At the rVV10 level, Zr3TiSeTe7 in Pm shows an atomic volume of 29.9 Å3/atom. According to GGA-PBEsol, TiZrCa2N4 in P2/m (at 4 GPa) has an atomic volume of 11.9 Å3/atom. According to PET-OMAD-S (machine-learned potential), CdPbSSe in P3m1 has an atomic volume of 27.5 Å3/atom. According to r²SCAN, Zn3V in Fmmm has an atomic volume of 14.1 Å3/atom. As measured, Zn3V (Pm-3m) has a volume of 14.24 Å³/atom (diffraction). At the r²SCAN level, K2AgF5 in P4/mmm shows an atomic volume of 18.0 Å3/atom. At the r2SCAN+D3(BJ) level, Mo3WSe8 in P-6m2 (uniaxial strain ε = +0.75% along [11-20]) shows an atomic volume of 20.6 Å3/atom. According to r2SCAN+SOC, SnGeSi6 in Pm has an atomic volume of 22.0 Å3/atom. According to EAM (force field), NiCoZr4 in I422 has an atomic volume of 18.0 Å3/atom. At the vdW-DF3-opt2 level, Ir3Ti2La in P4/mmm shows an atomic volume of 17.1 Å3/atom. At the DFT-LDA level, Tl2ICl in Amm2 (+0.5% biaxial strain in the (001) plane) shows an atomic volume of 31.8 Å3/atom. According to PET-MAD-S 1.6+D3(BJ) (machine-learned potential), 1T-SnSe2 has an atomic volume of 26.1 Å3/atom. When it is measured, the volume is 25.74 Å³/atom (diffraction). According to PET-OMat-S (machine-learned potential), zinc-blende CdS in F-43m ((110) in-plane biaxial strain of -0.5%) has an atomic volume of 26.0 Å3/atom. Experiment gives unstrained CdS (F-43m) a volume of 24.81 Å³/atom (diffraction).